DFT results

When Cs2Mg3N2S in P6/mmm is calculated with PET-OMat-S (machine-learned potential) (remark: without LO-TO splitting), the highest-frequency Γ mode without LO–TO splitting is 834 cm^-1.
We ran r2SCAN on Au3Cd in Fm-3m (remark: without LO-TO splitting) and found that its highest-frequency Γ mode without LO–TO splitting is 127 cm^-1.
When V3Si in Fm-3m is calculated with SevenNet-l3i5 (machine-learned potential) (remark: without LO-TO splitting), the highest-frequency Γ mode without LO–TO splitting is 295 cm^-1.
When ordered InSe0.5S0.5 in P-6m2 is calculated with PBE+D3(BJ) (remark: without LO-TO splitting), the highest-frequency Γ mode without LO–TO splitting is 275 cm^-1.
We ran PBE+D3(BJ) on Cs2ClBr in P4/mmm (+3.6% biaxial strain in the (001) plane) (remark: without LO-TO splitting) and found that its highest-frequency Γ mode without LO–TO splitting is 113 cm^-1.
We ran MACE-MPA-0 (machine-learned potential) on GeHf2O6 in C222 (remark: without LO-TO splitting) and found that its highest-frequency Γ mode without LO–TO splitting is 894 cm^-1.
We ran PET-OMat-S (machine-learned potential) on the zirconium platinum germanide ZrPtGe in F-43m (remark: without LO-TO splitting) and found that its highest-frequency Γ mode without LO–TO splitting is 201 cm^-1.
We ran SevenNet-l3i5 (machine-learned potential) on VHf4CN4 in R3m (remark: without LO-TO splitting) and found that its highest-frequency Γ mode without LO–TO splitting is 619 cm^-1.
When ZrSiN2O in Cc (in the unit cell of GeSiN2O) is calculated with PBEsol (remark: without LO-TO splitting), the highest-frequency Γ mode without LO–TO splitting is 1223 cm^-1.
We ran PBEsol on cubic TiSrO3 ((001) biaxial strain, ε = +2.4%) (remark: without LO-TO splitting) and found that its highest-frequency Γ mode without LO–TO splitting is 534 cm^-1. In experiments on unstrained TiSrO3 (cubic perovskite, Pm-3m), the highest zone-centre phonon is 546 cm⁻¹ (earlier experimental reports).
We ran PBEsol on rock-salt ScN (in the unit cell of HfN) (remark: without LO-TO splitting) and found that its highest-frequency Γ mode without LO–TO splitting is 293 cm^-1. Measurements on ScN (Fm-3m) find a highest zone-centre phonon of 340.7 cm⁻¹ (film, spectroscopic ellipsometry).
We ran MACE-MPA-0 (machine-learned potential) on CdSnP2 in I-42d (on the lattice of ZnSnP2) (remark: without LO-TO splitting) and found that its highest-frequency Γ mode without LO–TO splitting is 369 cm^-1.
We ran PBEsol on ordered Cd0.5Zn0.5Te in P3m1 (remark: without LO-TO splitting) and found that its highest-frequency Γ mode without LO–TO splitting is 175 cm^-1.
When Zr2CN in P4/mmm (uniaxial ε_[001] = +3%, ε⊥ = 0) is calculated with PBEsol (remark: without LO-TO splitting), the highest-frequency Γ mode without LO–TO splitting is 518 cm^-1.
We ran SevenNet-l3i5 (machine-learned potential) on ZrNbN2 in P-6m2 (+3% biaxial strain in the (0001) plane) (remark: without LO-TO splitting) and found that its highest-frequency Γ mode without LO–TO splitting is 649 cm^-1.
We ran PBE on zinc-blende CdS (at a pressure of 2 GPa) (remark: without LO-TO splitting) and found that its highest-frequency Γ mode without LO–TO splitting is 232 cm^-1. In the lab, CdS (F-43m) shows a highest zone-centre phonon of 246 cm⁻¹ (film, 4.1 nm, 100 K, in situ resonant Raman).
We ran SevenNet-0 (machine-learned potential) on NiAl2 in P-3m1 (remark: without LO-TO splitting) and found that its highest-frequency Γ mode without LO–TO splitting is 394 cm^-1.
We ran LDA on 2H-CuInO2 in P63/mmc (-2.4% biaxial strain in the (0001) plane) (remark: without LO-TO splitting) and found that its highest-frequency Γ mode without LO–TO splitting is 743 cm^-1. Measurements on unstrained CuInO2 (3-layer polytype, R-3m) find a highest zone-centre phonon of 678 cm⁻¹ (powder, Raman).
When YHg in Pm-3m is calculated with PBEsol (remark: without LO-TO splitting), the highest-frequency Γ mode without LO–TO splitting is 100 cm^-1.
When Au2Pb in Fd-3m is calculated with r2SCAN (remark: without LO-TO splitting), the highest-frequency Γ mode without LO–TO splitting is 174 cm^-1.
We ran LDA on In2AlAsSb2 in P3m1 (+3% biaxial strain in the (0001) plane, other dimensions held) (remark: without LO-TO splitting) and found that its highest-frequency Γ mode without LO–TO splitting is 303 cm^-1.
We ran SevenNet-0 (machine-learned potential) on Zr4HfC2O3 in R-3m (remark: without LO-TO splitting) and found that its highest-frequency Γ mode without LO–TO splitting is 481 cm^-1.
We ran PBEsol on NbWAl6 in P4/mmm (at 8 GPa) (remark: without LO-TO splitting) and found that its highest-frequency Γ mode without LO–TO splitting is 402 cm^-1.
We ran PBEsol on the magnesium zinc oxide Mg2ZnO3 in C2/m ((001) biaxial strain, ε = -1%) (remark: without LO-TO splitting) and found that its highest-frequency Γ mode without LO–TO splitting is 591 cm^-1.